## fluorite-type cobalt disilicide (No. 225), at 1.5 gigapascals
DFT-PBE results
volume: 12.8 Å³/atom
experiment: CoSi2 (Fm-3m) at ambient pressure: volume = 12.87 Å³/atom (diffraction)

## D019 Ti3Sn (P63/mmc)
DFT-PBEsol results
volume: 17.3 Å³/atom

## Rb (Im-3m)
AM05 results
volume: 91.6 Å³/atom
experiment: volume = 88.14 Å³/atom (77 K, diffraction)

## AlGaIn4N6 (No. 8), -1% [001] uniaxial strain
PET-OMAD-S (machine-learned potential) results
volume: 13.8 Å³/atom

## B6N5P (No. 146), -3.6% equibiaxial strain in (0001)
PET-OMat-S (machine-learned potential) results
volume: 6.4 Å³/atom

## aluminium diboride (No. 191)
DFT-PBE results
volume: 8.6 Å³/atom

## ordered GaSe0.625S0.375 (No. 156), -1% equibiaxial strain in (0001)
r2SCAN+D3(BJ) results
volume: 23.1 Å³/atom

## Al3AsBi2Ga3Sb3 (No. 8), at 3 gigapascals
DFT (LDA) results
volume: 26.5 Å³/atom